Calculated properties

Calculations on hole carriers in hexagonal LuAuGe (No. 186) with r2SCAN+SOC (remark: The undoped crystal's own electrons and holes change the coefficient by 10 μV/K or more up to 10²⁰ per cm³ at 300 K, up to 10²⁰ at 600 K and up to 10²⁰ at 900 K, and the second set's often at heavier doping and lower temperature too. Those values, of which some even have their sign reversed, hang on the overlap, and on giving electrons and holes the same relaxation time. r2SCAN can close a real gap) yield an absolute Seebeck coefficient S(T = 600 K) at doping level N = 1e+18 cm⁻³ of -49 μV K⁻¹, an absolute Seebeck coefficient S(T = 600 K) at doping level N = 1e+19 cm⁻³ of -48 μV K⁻¹, an absolute Seebeck coefficient S(T = 600 K) at doping level N = 1e+20 cm⁻³ of -31 μV K⁻¹ and an absolute Seebeck coefficient S(T = 600 K) at doping level N = 1e+21 cm⁻³ of 33 μV K⁻¹. Calculations on Cu2ZnGeSe2S2 (Fmm2) with r²SCAN yield a static dielectric constant of 12.2. Calculations on cubic PbSe2 (No. 205) with r2SCAN+rVV10 yield a pressure shift rate of the highest-frequency vibrational mode of 2.3 cm-1/GPa, a Grueneisen coefficient of the highest-lying vibrational mode of 0.37, a minimum Grüneisen coefficient of vibrational modes with wavenumbers of at least 50 cm-1 of 0.34 and a B of 43 GPa. With r²SCAN, we obtain for monoclinic SrO2 (No. 15) (at 300 K) a wavenumber below which modes carry 50% of the heat in a polycrystal with 100 nm grains of 87 1/cm and a wavenumber below which modes carry 90% of the heat in a polycrystal with 100 nm grains of 178 1/cm. With r²SCAN, we obtain for monoclinic Li2ZnGeS4 (No. 7) a frequency of the highest polar LO mode of 447 1/cm. With r²SCAN, we obtain for CuGa5S8 (C2) (remark: signs depend on the cell's orientation) an electro-optic coefficient r41 of -0.56 pm/V and an electro-optic coefficient r52 of -0.47 pm/V. With r²SCAN, we obtain for defect chalcopyrite ZnGa2Se4 (at 600 K) a wavenumber below which modes carry 50% of the heat in a polycrystal with 100 nm grains of 48 1/cm and a wavenumber below which modes carry 90% of the heat in a polycrystal with 100 nm grains of 86 1/cm. With r2SCAN+SOC, we obtain for orthorhombic ordered GeSe0.5S0.5 (No. 26) (remark: The undoped crystal's own electrons and holes change the coefficient by 10 μV/K or more up to 10¹⁸ per cm³ at 900 K, and the second set's often at heavier doping and lower temperature too. Those values hang on the gap, and on giving electrons and holes the same relaxation time. r2SCAN usually makes a gap too narrow. HSE06 gives these bands a gap of 1.51 eV) a Seebeck coefficient S (undoped, DOS scattering, 600 K) of -725 μV K⁻¹ and a Seebeck coefficient S (undoped, DOS scattering, 900 K) of -460 μV K⁻¹. With r2SCAN+SOC, we obtain for free carriers (electrons) in triclinic Y6NiBr10 (No. 2) (remark: The undoped crystal's own electrons and holes change the coefficient by 10 μV/K or more up to 10¹⁸ per cm³ at 600 K and up to 10¹⁹ at 900 K, and the second set's often at heavier doping and lower temperature too. Those values hang on the gap, and on giving electrons and holes the same relaxation time. r2SCAN usually makes a gap too narrow. HSE06 gives these bands a gap of 0.86 eV) an absolute Seebeck coefficient S(T = 300 K) at doping level N = 1e+18 cm⁻³ of -547 μV K⁻¹, an absolute Seebeck coefficient S(T = 300 K) at doping level N = 1e+19 cm⁻³ of -352 μV K⁻¹, an absolute Seebeck coefficient S(T = 300 K) at doping level N = 1e+20 cm⁻³ of -181 μV K⁻¹ and an absolute Seebeck coefficient S(T = 300 K) at doping level N = 1e+21 cm⁻³ of -56 μV K⁻¹. With HSE06+SOC, we obtain for free carriers (electrons) in monoclinic La3ONSe2 (No. 12) a maximum S²σ/τ at 300 K of 6.4 ×10¹⁰ W/(m K² s), a maximum S²σ/τ at 600 K of 19 ×10¹⁰ W/(m K² s) and a maximum S²σ/τ at 900 K of 31 ×10¹⁰ W/(m K² s). With r²SCAN, we obtain for tetragonal GaAsO4 (No. 109) a square root of the c-axis mean-square displacement (MSD) of Ga at 298 K of 0.049 Å, a Ga RMS displacement ⊥ c at 298 K of 0.063 Å, a square root of the c-axis mean-square displacement (MSD) of As at 298 K of 0.045 Å, an As RMS displacement ⊥ c at 298 K of 0.059 Å, a square root of the c-axis mean-square displacement (MSD) of O at 298 K of 0.057 Å and an O RMS displacement ⊥ c at 298 K of 0.072 Å. Calculations on PrBi2O4Br (P4/mmm) with r²SCAN yield a square root of the c-axis mean-square displacement (MSD) of Pr at 298 K of 0.093 Å, a Pr RMS displacement ⊥ c at 298 K of 0.070 Å, a square root of the c-axis mean-square displacement (MSD) of Bi at 298 K of 0.082 Å, a Bi RMS displacement ⊥ c at 298 K of 0.079 Å, a square root of the c-axis mean-square displacement (MSD) of O at 298 K of 0.099 Å and an O RMS displacement ⊥ c at 298 K of 0.082 Å. Calculations on orthorhombic Ag2HgSnSe4 (No. 31) with r2SCAN+rVV10 yield a pressure shift rate of the highest-frequency vibrational mode of 6.0 cm-1/GPa, a Grueneisen coefficient of the highest-lying vibrational mode of 1.24, a minimum Grüneisen coefficient of vibrational modes with wavenumbers of at least 50 cm-1 of -0.4 and a B of 49 GPa. Calculations on β-LaS2 (at 300 K) with r²SCAN yield a 50% quantile of the κL-weighted phonon frequency distribution of 53 1/cm and a 90% quantile of the κL-weighted phonon frequency distribution of 131 1/cm. With r²SCAN, we obtain for orthorhombic BaV(BF4)F6 (No. 62) (remark: has imaginary modes) a most imaginary phonon frequency of -35 1/cm, a highest phonon frequency ω_max of 1126 1/cm and a highest LO phonon frequency at Γ of 1126 1/cm. With r2SCAN+SOC, we obtain for free carriers (electrons) in matlockite-type SrClF (No. 129) a highest power factor normalised by the relaxation time at 900 K with a Seebeck coefficient of magnitude no less than 100 microvolts per K of 17 ×10¹⁰ W/(m K² s). Calculations on bulk Janus 2H-MoSeS with r2SCAN and r2SCAN+rVV10 yield a static dielectric constant of 12.7. Measurements on LaTe (Fm-3m) find a resistivity of 50 μΩ cm (NaCl type). With r²SCAN, we obtain for rock salt LaTe an intrinsic resistivity at 300 K of 30.0 micro-ohm cm. Calculations on trigonal SrGeTeO6 (No. 149) with r²SCAN yield an ordinary refractive index of 1.846 and a n (E ∥ c) of 1.690. With r2SCAN+SOC, we obtain for orthorhombic BaCu2SiTe4 (No. 23) (remark: The undoped crystal's own electrons and holes change the coefficient by 10 μV/K or more up to 10¹⁹ per cm³ at 300 K, up to 10¹⁹ at 600 K and up to 10²⁰ at 900 K, and the second set's often at heavier doping and lower temperature too. Those values, of which some even have their sign reversed, hang on the gap, and on giving electrons and holes the same relaxation time. r2SCAN usually makes a gap too narrow. HSE06 gives these bands a gap of 0.59 eV) a Seebeck coefficient S (undoped, DOS scattering, 300 K) of -118 μV K⁻¹, a Seebeck coefficient S (undoped, DOS scattering, 600 K) of -91 μV K⁻¹ and a Seebeck coefficient S (undoped, DOS scattering, 900 K) of -85 μV K⁻¹. Calculations on trigonal LuCuS2 (No. 156) with r²SCAN yield a frequency of the most intense Raman mode of 81 1/cm, an area % of the strongest Raman peak of 34, an absolute Raman efficiency of the dominant peak of 1500 ×10⁻⁹ per cm per sr, a combined scattering efficiency of all Raman-active modes of 4300 ×10⁻⁹ per cm per sr and a mean ε∞ of 7.68. With r2SCAN+U, we obtain for orthorhombic MgNiPdO4 (No. 74) (remark: without LO-TO splitting) an ω_max(Γ) of 642 1/cm. With r2SCAN+SOC, we obtain for free carriers (electrons) in orthorhombic Ag3PO4 (No. 31) (remark: The undoped crystal's own electrons and holes change the coefficient by 10 μV/K or more up to 10¹⁸ per cm³ at 600 K and up to 10¹⁹ at 900 K, and the second set's often at heavier doping and lower temperature too. Those values hang on the gap, and on giving electrons and holes the same relaxation time. r2SCAN usually makes a gap too narrow. HSE06 gives these bands a gap of 1.85 eV) an absolute Seebeck coefficient S(T = 300 K) at doping level N = 1e+18 cm⁻³ of -381 μV K⁻¹, an absolute Seebeck coefficient S(T = 300 K) at doping level N = 1e+19 cm⁻³ of -193 μV K⁻¹ and an absolute Seebeck coefficient S(T = 300 K) at doping level N = 1e+20 cm⁻³ of -59 μV K⁻¹. Calculations on trigonal Mn3Nb6O11 (No. 164) with r2SCAN+U yield a mean phonon frequency ⟨ω⟩ for Mn atoms of 196 1/cm, a mean phonon frequency ⟨ω⟩ for Nb atoms of 247 1/cm and a mean phonon frequency ⟨ω⟩ for O atoms of 427 1/cm. Calculations on GdCrO4 (I4122) with r2SCAN+U and HSE06 yield a highest electromechanical coupling k² in the thickness-shear mode of 0.2 %, a maximum effective transverse piezoelectric coefficient e31,f of 0.17 C m⁻² and a max. energy harvesting FoM of 0.28 GPa. Calculations on Sb 3d in tetragonal ordered Ga0.5Al0.5Sb (No. 115) (reference: antimony, in space group 166) with r²SCAN yield a core-electron binding energy (CEBE) measured from the VB top of 527.56 eV, a core-level shift (CLS) of -0.64 eV, an initial-state core-level shift of -1.10 eV and a final-state screening contribution to the chemical shift of 0.45 eV. Calculations on tetragonal V5RuSi2 (No. 115) with r²SCAN yield a plasma frequency of 3.0 eV, a root-mean-square Fermi velocity of 0.30 ×10⁶ m/s, a DOS at EF summed over both spin channels of 0.48 per eV per atom, a λe-ph of 0.41, a transport EPC parameter of 0.43 and a median phonon energy weighted by α_tr²F(ω)/ω of 31 meV. With r²SCAN, we obtain for Be2Si2As3P (C2) an electron polaron coupling constant α of 0.113, an electron polaron stabilization energy of 6.5 meV, a polaron mass for electrons of 0.41 m0, a Frohlich coupling strength for holes of 0.117, a stabilisation energy of the hole polaron of 6.6 meV and an average LO phonon energy of 57 meV. With r²SCAN, we obtain for triclinic BaH2SiP4O14 (No. 2) a high-frequency dielectric constant of 2.58, an ε_ionic of 4.57, a refractive index of 1.61, an optical birefringence of 0.047, an optical reflectivity at photon energies below Eg of 0.054 and an electronic polarizability of 21.2 Å³ per formula unit. Experimentally, Al2SiO4F2 (Pnma) has a volume of 9.55 Å³/atom (293 K, diffraction). With r²SCAN, we obtain for topaz (Al2SiO4F2) a volume per atom of 9.5 Å3/atom. Calculations on triclinic MgNiP2O7 (No. 2) with r2SCAN+U yield a cV(298 K) of 0.686 J g⁻¹ K⁻¹. Calculations on triclinic YAgMo2O8 (No. 2) with r²SCAN (remark: has imaginary modes) yield a most imaginary phonon frequency of -31 1/cm, a highest phonon frequency ω_max of 931 1/cm and a highest LO phonon frequency at Γ of 931 1/cm.